LiBeP (F-43m) | r2SCAN+rVV10 | volume: 12.8 Å³ per atom [experiment: LiBeP (P4/nmm): volume = 13.15 Å³/atom (diffraction)]
cubic Ru₂BeSi (Fm3̄m) | DFT-r2SCAN | volume: 11.5 Å³ per atom
hexagonal La₆AuIn₂ (P6̄2m) | DFT-PBEsol | volume: 30.2 Å³ per atom
monoclinic Ba₂Mg₃F₁₀ (C2/m) | DFT-r2SCAN | volume: 13.2 Å³ per atom
tetragonal Rb₂FeTiO₄ (I4̄) | r2SCAN+U | volume: 17.1 Å³ per atom
Ra4Ba4PtHf7O24 (P-43m) | r2SCAN+rVV10 | volume: 14.5 Å³ per atom
Ca2As2O7 (Imma) | DFT-HSE06 | volume: 10.8 Å³ per atom
rhombohedral HfTaW₃Re (R3m) | DFT-r2SCAN | volume: 17.5 Å³ per atom
SnSO4 (P-1) | r2SCAN+rVV10 | volume: 14.0 Å³ per atom [experiment: SnSO4 (Pnma): volume = 13.87 Å³/atom (diffraction)]
CsCu3S3 (Pm-3n) | DFT-r2SCAN | volume: 19.8 Å³ per atom
tetragonal TmSbTe (P4/nmm) | r2SCAN+rVV10 | volume: 26.9 Å³ per atom
tetragonal VH₂ (I4/mmm) | DFT-r2SCAN | volume: 6.6 Å³ per atom [experiment: VH2 (Fm-3m): volume = 6.49 Å³/atom (diffraction)]
cubic ScZrH₆ (Pm3̄) | DFT-r2SCAN | volume: 7.0 Å³ per atom
LiBeCr(PO4)2 (P3) | r2SCAN+U | volume: 10.1 Å³ per atom
elpasolite-type K2LiFeF6 (Fm-3m) | DFT-r2SCAN | volume: 12.7 Å³ per atom
Li2Ca3NiO6 (C2/m) | DFT-r2SCAN | volume: 10.9 Å³ per atom
monoclinic Co₃NiB₄ (Pm) | DFT-r2SCAN | volume: 7.7 Å³ per atom
orthorhombic RbK₂InAs₂ (Cmce) | r2SCAN+rVV10 | volume: 31.9 Å³ per atom
hexagonal ScGaO₃ (P6₃/mmc) | DFT-r2SCAN | volume: 11.0 Å³ per atom
SiP (C2/m) | DFT-HSE06 | volume: 22.6 Å³ per atom [experiment: SiP (Cmc21): volume = 20.64 Å³/atom (293 K, diffraction)]
cubic Ir₂CoGa (Fm3̄m) | DFT-r2SCAN | volume: 13.3 Å³ per atom
orthorhombic Li₂La₂Pr₄Ga (Amm2) | DFT-r2SCAN | volume: 32.2 Å³ per atom
tetragonal Sc₄RuGa₃ (P4/mmm) | DFT-r2SCAN | volume: 18.1 Å³ per atom
tetragonal CdIn₂SnAs₄ (I4̄) | r2SCAN+rVV10 | volume: 28.0 Å³ per atom
orthorhombic MgAl₂SiAs₄ (Pmc2₁) | DFT-r2SCAN | volume: 23.1 Å³ per atom
orthorhombic CuSi₂ (Cmce) | optB86b-vdW | volume: 14.6 Å³ per atom
Zn15In2P12 (F222) | DFT-r2SCAN | volume: 19.4 Å³ per atom
CoNiSiP (Pmc21) | DFT-r2SCAN | volume: 11.6 Å³ per atom
hexagonal TaC (P6₃/mmc) | DFT-r2SCAN | volume: 11.3 Å³ per atom [experiment: TaC (Fm-3m): volume = 11.04 Å³/atom (diffraction)]
trigonal LuCu₆In₄GaO₁₂ (P3̄1m) | DFT-r2SCAN | volume: 13.3 Å³ per atom
tetragonal Li₂CaO (P4/nmm) | DFT-r2SCAN | volume: 17.2 Å³ per atom
hexagonal GdZn₃P₃ (P6₃/mmc) | DFT-r2SCAN | volume: 19.5 Å³ per atom